First-principles data

Lu2Zn2O5 (C2/c)
functional: r2SCAN meta-GGA
mean atomic volume: 13.1 Å³ per atom

wurtzite ZnO (P63mc), no spin
functional: r2SCAN meta-GGA
mean atomic volume: 11.8 Å³ per atom
experiment: ZnO (P63mc): volume 11.90 Å³/atom (293 K, diffraction)

Sn2MoO4 (P21/c)
functional: r2SCAN+rVV10
mean atomic volume: 15.8 Å³ per atom

Cu(OH)Br (P41212)
functional: r2SCAN+rVV10
mean atomic volume: 14.8 Å³ per atom

Ni3Mo2N4 (P2/m)
functional: r2SCAN meta-GGA
mean atomic volume: 9.7 Å³ per atom

MnPt2AsF3 (P-1)
functional: r2SCAN+rVV10
mean atomic volume: 16.0 Å³ per atom

BiGeTe3 (P-31c)
functional: r2SCAN+rVV10
mean atomic volume: 33.9 Å³ per atom

CuB2O4 (P42/mcm)
functional: r2SCAN+U
mean atomic volume: 8.1 Å³ per atom
experiment: CuB2O4 (I-42d): volume 8.82 Å³/atom (diffraction)

MnF3 (R-3)
functional: r2SCAN+U
mean atomic volume: 13.4 Å³ per atom
experiment: MnF3 (C2/c): volume 12.55 Å³/atom (diffraction)

CuCdAlTe3 (P222), no spin
functional: r2SCAN+rVV10
mean atomic volume: 29.3 Å³ per atom

Zr2Mn5Sn3 (Pmn21)
functional: r2SCAN meta-GGA
mean atomic volume: 19.0 Å³ per atom

ZnTi2GeS6 (Pm)
functional: r2SCAN+rVV10
mean atomic volume: 19.7 Å³ per atom

ZnFeInO4 (P-6m2)
functional: r2SCAN+U
mean atomic volume: 11.9 Å³ per atom

Bi2PoTe2 (R-3m)
functional: r2SCAN+D4
mean atomic volume: 36.2 Å³ per atom

Ti2VCoZnSi (Pmmn)
functional: r2SCAN meta-GGA
mean atomic volume: 13.9 Å³ per atom

FeSe (P4/nmm)
functional: r2SCAN meta-GGA
mean atomic volume: 22.3 Å³ per atom
experiment: volume 19.68 Å³/atom (293 K, diffraction)

Ni2O3 (Fdd2)
functional: r2SCAN+U
mean atomic volume: 8.9 Å³ per atom

Ta3N2 (P63/mmc)
functional: r2SCAN meta-GGA
mean atomic volume: 12.2 Å³ per atom

Ti2NbAl (Pm)
functional: r2SCAN meta-GGA
mean atomic volume: 16.9 Å³ per atom

BiTeF (R3m)
functional: r2SCAN+rVV10
mean atomic volume: 27.0 Å³ per atom

YFe5P3 (Pnma)
functional: r2SCAN meta-GGA
mean atomic volume: 13.3 Å³ per atom

LiZr2S3 (P321)
functional: r2SCAN meta-GGA
mean atomic volume: 17.5 Å³ per atom

CsPbBi (P212121)
functional: r2SCAN meta-GGA
mean atomic volume: 48.3 Å³ per atom

AuGaHfO3 (P-1)
functional: r2SCAN meta-GGA
mean atomic volume: 13.7 Å³ per atom